DFT-PBEsol gives trigonal MgHg$_{5}$Se$_{3}$Te$_{3}$ (P3m1, #156) a theoretical VBM–CBM gap of 0.00 eV.

HSE06@PBE gives monoclinic W$_{2}$Mo$_{2}$SSe$_{7}$ (Pm, #6) (biaxially strained by +4.5% in the (001) plane, cell otherwise fixed) a theoretical VBM–CBM gap of 0.92 eV.

DFT (r2SCAN) gives orthorhombic InGa (Aem2, #39) a theoretical VBM–CBM gap of 0.00 eV.

rev-vdW-DF2 gives orthorhombic W$_{3}$MoSe$_{8}$ (Pmm2, #25) (biaxially strained by +3% in the (010) plane, cell otherwise fixed) a theoretical VBM–CBM gap of 0.71 eV.

HSE06@PBE predicts that monoclinic Ga$_{3}$P$_{2}$N (Cc, #9) has a theoretical VBM–CBM gap of 1.98 eV.

HSE06@PBE predicts that InGa5N6 (P31m) has a theoretical VBM–CBM gap of 2.60 eV.

optB88-vdW gives NaAsTe2 (P4/mbm) (at 4.5 GPa) a theoretical VBM–CBM gap of 0.00 eV.

PBE+D3(BJ) predicts that orthorhombic copper metasilicate (Pmn2$_{1}$, #31) (under 1 GPa) has a theoretical VBM–CBM gap of 0.00 eV. In experiments on CuSiO3 (dehydrated dioptase, R-3) at ambient pressure, the band gap is 3.52 eV (powder, 300 K, UV-VIS reflectance).

DFT-PBE predicts that cubic CdCuSb (F$\bar{4}$3m, #216) has a theoretical VBM–CBM gap of 0.00 eV.

DFT (r2SCAN) gives monoclinic Co$_{2}$TiAl$_{4}$ (Cm, #8) ([001] axis strained uniaxially by -2.25%) a theoretical VBM–CBM gap of 0.00 eV.

PBEsol+D3(BJ) gives tetragonal CsLiAu$_{2}$Cl$_{6}$ (I$\bar{4}$m2, #119) (under 3 GPa) a theoretical VBM–CBM gap of 0.00 eV.

DFT-PBEsol gives monoclinic Zn$_{2}$SeTe (Pm, #6) (-0.75% equibiaxial strain in (001)) a theoretical VBM–CBM gap of 0.97 eV. Experimentally, unstrained ZnSe0.5Te0.5 (alloy, F-43m) has a band gap of 2.3 eV.

HSE06@PBE predicts that orthorhombic In$_{2}$TeO (Ima2, #46) has a theoretical VBM–CBM gap of 1.10 eV.

DFT-PBE predicts that a freestanding sheet of HfSn$_{2}$S$_{4}$Se$_{2}$ (in-plane strain: +2.4%, biaxial) has a theoretical VBM–CBM gap of 0.74 eV.

HSE06@PBE gives a freestanding sheet of WMoS$_{2}$Te$_{2}$ (in-plane strain: +2%, biaxial) a theoretical VBM–CBM gap of 1.42 eV.

PBE+D3(BJ) predicts that ZrMo2ReS8 (P3m1) (-1.2% biaxial strain in the (0001) plane) has a theoretical VBM–CBM gap of 0.00 eV.

DFT-PBE predicts that trigonal AgIn (P3m1, #156) ([0001] axis strained uniaxially by +0.8%) has a theoretical VBM–CBM gap of 0.00 eV.

DFT-PBE predicts that rhombohedral MnZnTe$_{2}$ (R$\bar{3}$m, #166) has a theoretical VBM–CBM gap of 0.00 eV. In the lab, MnZnTe2 (alloy, F-43m) shows an optical gap of 2.0 eV (UV-vis-NIR absorption edge).

vdW-DF-C09 gives CuCo2Ni (Pmm2) a theoretical VBM–CBM gap of 0.00 eV.

GW (G₀W₀@PBE) predicts that AlScO3 (P3m1) has a theoretical VBM–CBM gap of 5.41 eV.

PBE+D3 predicts that rhombohedral In$_{5}$P$_{3}$As$_{2}$ (R3m, #160) has a theoretical VBM–CBM gap of 0.15 eV. Measurements on In5P3As2 (alloy, F-43m) find a band gap of 0.93 eV (film, 4 K, photoluminescence).

MS2 gives hexagonal cadmium telluride a theoretical VBM–CBM gap of 1.05 eV. When CdTe (P63mc) is measured, the band gap is 1.47 eV (film, UV-Vis absorption).

DFT (LDA) predicts that tetragonal BaSrZr$_{2}$O$_{6}$ (P4/mmm, #123) has a theoretical VBM–CBM gap of 3.14 eV.

DFT (r2SCAN) predicts that rhombohedral AlGaMgO$_{4}$ (R3m, #160) has a theoretical VBM–CBM gap of 3.67 eV.

DFT-PBEsol gives LuNbMo4 (F-43m) a theoretical VBM–CBM gap of 0.00 eV.

GW (G₀W₀@PBE) predicts that Sn2Si3C5 (P3m1) has a theoretical VBM–CBM gap of 1.65 eV.

DFT (r2SCAN) gives cubic CsRbHfI$_{6}$ (F$\bar{4}$3m, #216) a theoretical VBM–CBM gap of 2.39 eV.

HSE06@PBE gives monoclinic indium monoselenide (C2/m, #12) (+0.75% equibiaxial strain in (010)) a theoretical VBM–CBM gap of 1.01 eV. Experiment gives unstrained InSe (γ, R3m) a band gap of 1.25 eV (single crystal, 298 K, PL peak energy, exfoliated multilayer flake about 20 nm thick, photoluminescence).

hybrid DFT (HSE06) gives rocksalt calcium sulphide (biaxially strained by +2.4% in the (111) plane, cell otherwise fixed) a theoretical VBM–CBM gap of 3.48 eV. Experimentally, unstrained CaS (Fm-3m) has a band gap of 4.41 eV.

rSCAN predicts that SnGe (R-3m) has a theoretical VBM–CBM gap of 0.00 eV.

PBE0 gives trigonal titania (P3$_{2}$21, #154) a theoretical VBM–CBM gap of 5.81 eV. Experiment gives TiO2 (anatase, I41/amd) a band gap of 3.2 eV.

DFT-PBEsol predicts that monoclinic GeSi$_{3}$O$_{8}$ (C2, #5) (under 12 GPa) has a theoretical VBM–CBM gap of 4.69 eV.